As measured, VB2 (P6/mmm) has a formation enthalpy of -212.1 kJ/mol (298 K, solute-solvent drop calorimetry). With r2SCAN meta-GGA, we obtain for AlB2-type vanadium diboride a formation energy of -0.77 eV/atom.